DFT results

Sc$_2$In$_2$AlN$_5$ in C2/m; DFT (PBEsol); hole effective mass (harmonic mean over directions): 0.713 mₑ
CdZn$_2$S$_2$Te in Imm2, on the lattice of MgZn2S2Te; PBEsol+D3; hole effective mass (harmonic mean over directions): 0.511 mₑ
alpha-quartz SiO$_2$ in P3$_1$21, -1.5% biaxial strain in the (0001) plane, other dimensions held; PBE+D3(BJ); electron effective mass: 0.49 mₑ; vs expt.: SiO2 (amorphous): electron mass 0.5 m_e (film, tunnelling effective mass, thermally grown thin oxide, Fowler-Nordheim tunnelling)
Al$_3$InP$_4$ in P$\bar{4}$3m, +0.5% biaxial strain in the (001) plane; GFN1-xTB (tight binding); cell volume per atom: 23 Å^3/atom
NiSb2Te4, sheet, +3% biaxial strain in its plane; DFT (PBE); mean density of states in a window of roughly ±0.2 eV centred on E$_F$: 0.989 states/eV per atom; average in-plane stress (tensile positive): 2.623 N/m
Pt$_3$PdFe$_3$ in R3, on the lattice of Co3PdFe3; DFT (PBEsol) (remark: doubtful); mean density of states in a window of roughly ±0.2 eV centred on E$_F$: 1.127 states/eV per atom
Sc$_2$InAlN$_4$ in C2/m, +0.8% uniaxial strain along [100]; PET-OMat-S (machine-learned potential) (remark: without LO-TO splitting); highest optical phonon frequency at Γ: 629 1/cm
GaNi$_3$ in Pm$\bar{3}$m; SevenNet-l3i5 (machine-learned potential); incompressibility: 188 GPa
Ta$_2$Si$_3$C$_2$Ge$_3$ in Imm2; DFT (PBE); mean density of states in a window of roughly ±0.2 eV centred on E$_F$: 0.395 states/eV per atom
Cd6S3Se2Te in P31m, +1.5% uniaxial strain along [1-100]; Stillinger-Weber (force field); E(ε) − E(0): 1.592 meV/atom; σ (uniaxial, tension positive): 1.226 GPa
Pb$_2$TiMnO$_6$ in P4/mmm; PBE+rVV10L; magnetic moment: 0.3 μB/atom
In2AlGaSb3As in Amm2; DFT-LDA; lowest ω$_{opt}$(Γ) (< 0 if imaginary): 34.43 1/cm
HfSnSe4 in P-3m1, +1.6% biaxial strain in the (0001) plane; MACE-MPA-0+D3(BJ) (machine-learned potential); cell volume per atom: 26 Å^3/atom
Be$_{12}$Mn in I4/mmm; DFT (PBEsol); E$_{form}$: -0.1 eV atom⁻¹
AgO in P42/mmc, +1.6% biaxial strain in the (001) plane; DFT (PBE); lowest ω$_{opt}$(Γ) (< 0 if imaginary): 113.5 1/cm
TaNbN$_2$ in P$\bar{6}$; PET-OMat-S (machine-learned potential); cell volume per atom: 12 Å^3/atom
SrMgHfTiO$_6$ in F$\bar{4}$3m; DFT (PBEsol); length of lattice vector a: 7.907 Å; density: 5.835 g/cc; mean nearest-neighbour (NN) spacing: 2.110 Å; shortest O–neighbor distance in the first coordination shell: 1.926 Å; longest center-to-vertex distance in the O coordination polyhedron: 2.028 Å
Ni$_2$SbBr in P$\bar{6}$m2; r2SCAN meta-GGA (remark: doubtful: it relaxed to a cell whose proportions differ from the given one's by over 8%); E$_{form}$: 0.0 eV atom⁻¹
TiOF$_2$ in P4/mmm, at 1.5 GPa; DFT (PBEsol) (remark: doubtful); electron effective mass: 1.25 mₑ
TiTaAl$_4$ in Imma, +3% uniaxial strain along [010]; DFT (PBEsol); length of lattice vector a: 3.897 Å; length of lattice vector b: 4.051 Å; cell parameter along the c axis: 24.17 Å; density: 5.862 g/cc; mean nearest-neighbour (NN) spacing: 2.713 Å; shortest Al–neighbor distance in the first coordination shell: 2.681 Å
Sn$_2$HfTiO$_6$ in Pmm2, on the lattice of Pb2HfTiO6; DFT (PBE) (remark: without LO-TO splitting); highest optical phonon frequency at Γ: 734 1/cm
InGaSSe in P-6m2, at 6 GPa; DFT-LDA; cell volume per atom: 21 Å^3/atom
TlCaBr$_3$ in Pm$\bar{3}$m; DFT (PBEsol); electron effective mass: 0.44 mₑ
CdMnSSe in R3m; PW91 (remark: doubtful: it includes the strain energy of another functional's geometry); E$_{form}$: -0.4 eV atom⁻¹
MgZnSe$_2$ in P6$_3$mc; DFT (PBE); electron effective mass: 0.13 mₑ
Pd$_3$NiGe$_4$ in Pm, at 7.5 GPa; r2SCAN meta-GGA; theoretical VBM–CBM gap: 0.0 eV
LiCoPO4 in I-4; revPBE; magnetic moment: 0.4 μB/atom; vs expt.: LiCoPO4 (olivine, orthorhombic, Pnma): saturation moment per atom 0.5143 μB (along b, pulsed-field magnetization)
Ga$_2$Al$_3$P$_2$As$_3$ in Imm2, -3% biaxial strain in the (100) plane, other dimensions held; HSE06@PBE; theoretical lowest direct band-gap energy E$_{dir}$: 1.923 eV
TlCl in Cmcm, +1% biaxial strain in the (100) plane, other dimensions held; DFT (PBEsol); lowest ω$_{opt}$(Γ) (< 0 if imaginary): 21.31 1/cm; average electronic part of the relative permittivity: 5.198; direction-averaged n(0): 2.280; vs expt.: unstrained TlCl (Pm-3m): electronic permittivity 5.1 (table mostly at 300 K), refractive index 2.247 (at 589 nm, 298 K)
NbMoS$_4$ in P$\bar{6}$m2, +1% uniaxial strain along [11-20], other dimensions held; GFN1-xTB (tight binding); theoretical VBM–CBM gap: 0.0 eV
C in Fd-3m, -3% biaxial strain in the (001) plane; GW (G0W0 from PBE); theoretical lowest direct band-gap energy E$_{dir}$: 7.269 eV; vs expt.: unstrained C (Fd-3m): smallest direct gap 7.3 eV (ultraviolet reflectance with Kramers-Kronig analysis)
GeInSbS$_4$ in I$\bar{4}$m2; DFT (PBEsol); density: 4.773 g/cc; mean nearest-neighbour (NN) spacing: 2.578 Å; length of lattice vector a: 5.395 Å; cell parameter along the c axis: 10.46 Å; In-site bond length averaged over the 6 nearest neighbours: 2.653 Å